compound & space group & system & observed & method & volume [Å³ per atom] \\
\hline
CoTaTe3 & P21/m & - & - & r²SCAN+rVV10 & 25.9 \\
AlK$_{3}$Se$_{3}$ & P2$_{1}$/c & - & - & r²SCAN & 31.2 \\
AuAg$_{3}$La & P2$_{1}$/m & - & - & r²SCAN & 21.5 \\
CuMg2GaS4 & I-42m & - & - & r²SCAN & 20.6 \\
Th2Co2Tl & P4/mbm & - & - & r²SCAN & 21.0 \\
InHg$_{2}$Sb$_{5}$ & Cm & - & - & r²SCAN+rVV10 & 28.8 \\
Bi$_{2}$TlSe$_{4}$ & R$\bar{3}$m & - & - & r²SCAN+rVV10 & 28.2 \\
Zr$_{16}$Mg$_{8}$N$_{23}$S & Pm & spin-restricted & - & r²SCAN & 11.8 \\
Pd$_{3}$CaSb$_{2}$ & C2/m & - & - & r²SCAN & 20.7 \\
La$_{3}$N$_{2}$ & P$\bar{3}$m1 & - & - & r²SCAN+D4 & 23.1 \\
PdTh$_{2}$Si$_{3}$ & Fmmm & - & - & r²SCAN+rVV10 & 20.7 \\
kesterite-type ZnCu$_{2}$GeTe$_{4}$ & - & - & - & r²SCAN+rVV10 & 26.8 \\
RbAu2In5 & Immm & - & - & r²SCAN & 26.2 \\
OsMgO$_{4}$ & Cmmm & - & - & r²SCAN & 10.8 \\
Bi2Se3 & R-3m & - & volume 28.38 Å³/atom (diffraction) & HSE06+D3 & 27.3 \\
VRh$_{2}$Te$_{2}$ & Pbam & - & - & r²SCAN+rVV10 & 20.1 \\